RbHSe in #160 by r2SCAN+rVV10 => volume 28.2 A^3/atom
YbSc2 in #139 by r2SCAN meta-GGA => volume 27.6 A^3/atom
ZrNiBi in F-43m by r2SCAN meta-GGA => volume 20.2 A^3/atom
Mg(SCN)2 in #14 by r2SCAN meta-GGA => volume 19.0 A^3/atom
Li8BaZn in P-6 by DFT (PBEsol) => volume 23.9 A^3/atom
Hg2AuSbF6 in #148 by r2SCAN+rVV10 => volume 15.3 A^3/atom
Hf2TaO2N3 in #63 by r2SCAN meta-GGA => volume 13.5 A^3/atom
CsCl-type VRu by r2SCAN+rVV10 => volume 13.3 A^3/atom [lab value: volume = 13.50 Å³/atom (diffraction)]